Calculated properties

rhombohedral CuIr (R-3m) was studied in r2SCAN, where its density equals 16.14 g/cm³, its mean distance to the nearest neighbour equals 2.621 Å, its lattice constant a equals 2.680 Å, its lattice constant c equals 12.69 Å and its shortest distance from Ir to another atom equals 2.621 Å.

Within r2SCAN, tetragonal ordered Ba0.5Sr0.5TiO3 (I4mm) (+2.4% biaxial strain in the (001) plane) (remark: doubtful) is found to have a hole mass (harmonic mean over directions) of 1.198 m_e.

Within HSE06@PBE, InAlN2 (I-42d) is found to have a computed smallest direct gap of 2.359 eV. Experiment gives Al0.5In0.5N (alloy, wurtzite, P63mc) an optical gap of 2.56 eV (film, sputtered on sapphire, degenerate n-type 10^20-10^21 cm-3, Burstein-Moss shifted).

corundum-type In2O3 (R-3c) (+3% biaxial strain in the (0001) plane, other dimensions held) was studied in PBE0@PBE, where its computed smallest direct gap equals 2.964 eV. As measured, unstrained In2O3 (cubic bixbyite, Ia-3) has a band gap of 2.9 eV.

YN (Fm-3m) (on the lattice of InN) was studied in PBE, where its mean distance to the nearest neighbour equals 2.355 Å and its mean distance from the Y site to its 6 nearest neighbours equals 2.355 Å.

tetragonal gadolinium cuprate (I4/mmm) was studied in SCAN, where its largest spin moment on one atom equals 6.828 μB.

Within PBE, Zr2NbN3 (I4/mmm) (+1.5% uniaxial strain along [001], other dimensions held) is found to have a density of states within about 0.2 eV of the Fermi level of 0.407 states/eV per atom, an energy relative to the unstrained cell of 3.937 meV/atom and a uniaxial stress, positive in tension of 7.141 GPa.

monoclinic CoZrHfP (P21/m) was studied in MACE-MPA-0 (machine-learned potential), where its formation energy equals -0.9 eV/atom.

monoclinic Ni4Fe3Mn (P2/m) (-1.5% biaxial strain in the (001) plane) was studied in MEAM (force field), where its energy relative to the unstrained cell equals 5.447 meV/atom and its mean in-plane stress, positive in tension equals -5.215 GPa.

cubic strontium titanate (Pm-3m) (+0.5% biaxial strain in the (001) plane) was studied in r²SCANh, where its computed smallest direct gap equals 3.283 eV. When unstrained SrTiO3 (perovskite, Pm-3m) is measured, the smallest direct gap is 3.75 eV (ellipsometry).

NaGe3P3 (Pmc21) was studied in PBE (remark: doubtful), where its hole mass (harmonic mean over directions) equals 0.652 m_e.

Within HSEsol, trigonal Ga2InScO6 (P-3m1) is found to have a computed band gap of 3.8 eV.

LiNbO3-type FeInO3 was studied in LDA (remark: not the ground state; doubtful: it includes the strain energy of another functional's geometry), where its formation energy equals -1.6 eV/atom.

A two-dimensional (2D) nanosheet of NbVS4 (+2% biaxial strain in its plane) was studied in LDA, where its density of states within about 0.2 eV of the Fermi level equals 0.924 states/eV per atom, its largest spin moment on one atom equals 0.000 μB, its energy relative to the unstrained cell equals 10.37 meV/atom and its mean in-plane stress, positive in tension equals 2.863 N/m.

Within r²SCAN+D3(BJ), AlB3N4 (C2/m) (at 2 GPa) is found to have a longest distance from B to its first shell of neighbours of 1.512 Å and a change in volume of -6.369 %.

GaMo2C MAX phase (P63/mmc) (-2.4% biaxial strain in the (11-20) plane) was studied in PET-OMat-S (machine-learned potential), where its energy relative to the unstrained cell equals 15.88 meV/atom and its mean in-plane stress, positive in tension equals -7.908 GPa.